Simulation summary

| formula | symmetry | theory | calculated band gap [eV] | measured |
|---|---|---|---|---|
| GaAlO3 | Pna21 | HSE06 | 5.45 | GaAlO3 (alloy, R-3c): band gap 6.45 eV (film, XPS energy-loss onset) |
| cubic perovskite AgF3Mg | - | evGW0 | 6.35 | - |
| coesite (O2Si) | - | DD-r2SCANH | 10.25 | O2Si (amorphous): band gap 8.8 eV (photoconductivity threshold taken as the gap) |
| LaSi2N3Cl2 | R32 | r2SCAN | 3.40 | - |
| Ga4Sb3As | I-42m | r2SCAN+rVV10 | 0.48 | GaAs0.25Sb0.75 (alloy, F-43m): band gap 0.68 eV (polycrystal, 300 K, optical) |
| KLi2S4V | I-42m, tetragonal | HSE06 | 2.33 | - |
| In2La3O12Sr2Ta | P-1, triclinic | DD-r2SCANH with spin-orbit coupling | 5.48 | - |
| SSe4 | C2, monoclinic | G0W0 with spin-orbit coupling | 2.28 | - |
| dolomite-type B2BaO6Sn | - | HSE06 | 5.72 | - |
| Mg7Hg8TcSe8S8 | R3m | r2SCAN+rVV10 | 0.54 | - |
| Ga31ISb16Sn8TcTe7 | Cm, monoclinic | HSE06 | 0.64 | - |
| CdPd3 | P6_3/mmc, hexagonal | r2SCAN | 0.00 | - |
| Pt2AuAl | P4/nmm | r2SCAN | 0.00 | - |
| O2SeY2 | P-3m1, trigonal | HSE06 | 3.20 | - |
| Ba5H30K6Li4Mg5 | R3m, rhombohedral | DD-RSH-CAM with spin-orbit coupling | 3.54 | - |
| PdSnTe3 | Pnma, orthorhombic | HSE06 | 0.00 | - |
| Sb4Te3Se3 | Cm | HSE06 | 0.31 | Sb2Se1.5Te1.5 (alloy): optical gap 0.09 eV (optical properties) |
| Ca3CuGa2P3S | R3m | r2SCANh | 0.78 | - |
| AsBBaO5 | P3_121, trigonal | HSE06 | 5.81 | - |
| AlCuTe2 | Pmc2_1, orthorhombic | HSE06 | 1.71 | AlCuTe2 (I-42d): band gap 2.06 eV (approximate) |
| BSCl | Pnma | HSE06 | 3.92 | - |
| Ca2CuO12P3Sr2 | I-4, tetragonal | HSE06 | 4.36 | - |
| Ca2Ge5Ir3 | C2/c, monoclinic | r2SCAN | 0.00 | - |
| O48Sb2Sn17Ti5 | C2, monoclinic | r2SCANh | 0.49 | - |
| O4Rb2U | I4/mmm, tetragonal | r2SCAN | 2.16 | - |
| Al2CuN4P | I-4, tetragonal | DD-r2SCANH with spin-orbit coupling | 4.07 | - |
| Ni9O12V2 | C2/m, monoclinic | r2SCAN+U | 1.62 | - |
| LaMgO6PbTa | R3, rhombohedral | an optimally tuned hybrid with spin-orbit coupling | 4.83 | - |
| BaKO6PoSc | F-43m, cubic | HSE06 | 2.65 | - |
| K24Mo11O45 | Pm, monoclinic | HSE06 | 2.21 | - |
| Al2Ni6O9 | P-31m, trigonal | HSE06 | 5.01 | - |
| Mg6O8Sn | P4_332, cubic | HSE06 | 5.48 | - |